DFT results

monoclinic Ga2SeTe (Cm), +4.5% shear strain between [100] and [010] by PBE+D3(BJ) → average nearest-neighbor distance ⟨dNN⟩ 2.532 angstrom, distance from tellurium to the closest atom in its first coordination shell 2.669 angstrom, longest Te–X distance (X = first-shell neighbor) 2.715 angstrom
monoclinic HfO8Ti2Zr (Pm), +1.6% biaxial strain in the (001) plane by DFT-PBE → calculated electronic band gap 3.19 eV
trigonal PbSi5 (P3m1) by rSCAN (remark: doubtful: it includes the strain energy of another functional's geometry) → formation energy per atom 0.26 eV per atom
rhombohedral Br2GeLa2 (R-3m) by LDA (VWN) → electron band mass 0.34 m0
SbTaCl8 (P2) by DFT (LDA) → harmonic average of the effective mass of holes over crystal directions 1.273 m0
trigonal As5K3O9 (P31m) by hybrid DFT (HSE06) → calculated direct band gap 4.221 eV
Na2MnCoAs2 (P-4m2) by DFT-PBEsol (remark: doubtful) → magnetic moment per atom 0.24 μB/atom
tetragonal GePdTi (P4/nmm) by DFT (LDA) → density of states within about 0.2 eV of the Fermi energy 0.791 states/eV per atom
monoclinic CdPTe3 (C2/m) by RPBE+D3 (remark: doubtful: it includes the strain energy of another functional's geometry) → formation energy per atom -0.09 eV per atom
tetragonal Ca2MoO6Ti (P4/mmm) by DFT (r2SCAN) → density of states within about 0.2 eV of the Fermi energy 0.231 states/eV per atom
AsIn, +1% uniaxial strain along [001] by GFN1-xTB (tight binding) → atomic volume 28.2 Å^3/atom [lab value: unstrained AsIn (F-43m): volume = 27.79 Å³/atom (diffraction)]
L12 Au3Pd by DFT-PBEsol → density of states within about 0.2 eV of the Fermi energy 0.341 states/eV per atom, ⟨vF⟩ 7.992 10⁵ m/s
monoclinic AlIn2N3 (C2/c) by DFT-PBEsol → mean bond length between the In site and its 6 nearest neighbours 2.293 angstrom
orthorhombic O6Pb2SbTa (Amm2) by HSE06@PBE → calculated electronic band gap 1.20 eV
tetragonal GaH4Na (P4_2/nmc) by DFT-PBEsol → atomic volume 12.2 Å^3/atom [lab value: GaH4Na (Cmcm): volume = 13.32 Å³/atom (diffraction)]
cubic Co (Fd-3m) by WC → atomic volume 11.0 Å^3/atom [lab value: Co (Fm-3m): volume = 11.13 Å³/atom (diffraction)]
tetragonal CuGa2In (P4/mmm) by MACE-MPA-0 (machine-learned potential) (remark: doubtful: it relaxed to a cell whose proportions differ from the given one's by over 8%) → wavenumber of the lowest-lying optical phonon at the Brillouin zone centre (negative if imaginary) -83.07 1/cm
orthorhombic O5Ta2 (Pmmn), +1% biaxial strain in the (100) plane, other dimensions held by DFT-PBEsol → electron band mass 0.46 m0
tetragonal O5TaV (I4mm), at 6 GPa by rev-vdW-DF2 → atomic volume 16.3 Å^3/atom [lab value: O5TaV (Pnma) at ambient pressure: volume = 16.19 Å³/atom (diffraction)]
trigonal ReS8TiW2 (P3m1), -2% uniaxial strain along [11-20] by DFT-PBEsol (remark: doubtful) → density of states within about 0.4 eV of the Fermi energy 0.308 states/eV per atom, spin polarization near the Fermi level 9.01 %, max. atomic spin moment ms 0.244 μB
orthorhombic GeO4Si (Cmmm), +1.5% shear strain between [010] and [100] by DFT (LDA) → total energy per atom referenced to zero strain 0.480 meV/atom, shear stress τ 1.213 GPa
trigonal CdTe2Zn (P3m1), +1.5% uniaxial strain along [11-20], other dimensions held by PET-MAD-S 1.6 (machine-learned potential) → wavenumber of the lowest-lying optical phonon at the Brillouin zone centre (negative if imaginary) 34.19 1/cm
tetragonal Mg2Mn2SSeTe2 (P4mm), on the lattice of Mg2Zn2SSeTe2 by DFT (LDA) → magnetic moment per atom 1.22 μB/atom
Ru4Pt2NiAl7 (P4mm), -1.6% uniaxial strain along [110] by MACE-MPA-0 (machine-learned potential) → atomic volume 13.5 Å^3/atom